DFT results

Crystal  Space group  Case  Method  Result  lab value
WReSnSe6  #8  (001) in-plane biaxial strain of -2%  PBE+D3(BJ)  lattice parameter a 11.76 Å; unit-cell edge length b 3.114 Å; unit cell dimension c 10.60 Å; mass density 8.558 g/cm3; average nearest-neighbor distance ⟨dNN⟩ 2.571 Å; shortest W–neighbor distance in the first coordination shell 2.522 Å  -
Li2TaNbO6  #148  (0001) in-plane biaxial strain of +1%  SevenNet-l3i5 (machine-learned potential)  V/N 11 Å^3/atom  -
Pt3IrSi4  #8  -1% axial strain in the [001] direction  PBEsol  average DOS within approximately ±0.4 eV of the Fermi level 0.218 states/eV per atom; E_strain 1.061 meV atom⁻¹; uniaxial stress (tension positive) -2.291 GPa  -
AlGaAs2  P3m1  -  GW (G₀W₀@LDA)  computed bandgap 1.3 eV  -
zinc-blende ZnTe  -  (001) in-plane biaxial strain of -1.2%  revPBE+D3(BJ)  V/N 27 Å^3/atom  unstrained ZnTe (F-43m): volume 28.22 Å³/atom (diffraction)
NbMoSe3S  #156  (0001) in-plane biaxial strain of +3%  r2SCAN+rVV10  Fermi-level density of states 0.517 states/eV per atom  -
eta2-AlCu  -  +0.8% axial strain in the [100] direction  PBEsol  V/N 14 Å^3/atom  unstrained AlCu (C2/m): volume 14.03 Å³/atom (diffraction)
CaAg3  #139  -  WC  average DOS within approximately ±0.2 eV of the Fermi level 0.420 states/eV per atom; average Fermi velocity 7.789 10⁵ m/s  -
TiOF  #166  (0001) in-plane biaxial strain of +0.5%  SCAN  average DOS within approximately ±0.2 eV of the Fermi level 0.620 states/eV per atom; spin polarization near the Fermi level 100 %; largest local magnetic moment (spin contribution) 0.955 μB  -
MgZn3S4  Pm  -2.4% uniaxial strain along [010]  PET-OMat-S (machine-learned potential)  E_strain 3.171 meV atom⁻¹; uniaxial stress (tension positive) -2.019 GPa  -
CoPd  #187  -  PBEsol  V/N 13 Å^3/atom  -
CSi11  #5  -  LDA  computed direct band gap 0.240 eV  -
Pb2SiC  R3m  -  r²SCAN  average DOS within approximately ±0.2 eV of the Fermi level 0.304 states/eV per atom; average Fermi velocity 7.006 10⁵ m/s  -
TiZrGe  #63  (001) in-plane biaxial strain of +1.2%  RPBE  Fermi-level density of states 1.339 states/eV per atom; E_strain 3.919 meV atom⁻¹; mean in-plane normal stress in the tension-positive convention 2.687 GPa  -
BaSrZr2O6  R3m  +2.25% biaxial strain in the (0001) plane  PBEsol  hole effective mass (harmonic mean over directions) 1.324 m_e; E_strain 12.30 meV atom⁻¹; mean in-plane normal stress in the tension-positive convention 6.192 GPa  -
TaSi7C8  #160  -  SevenNet-0 (machine-learned potential)  V/N 11 Å^3/atom  -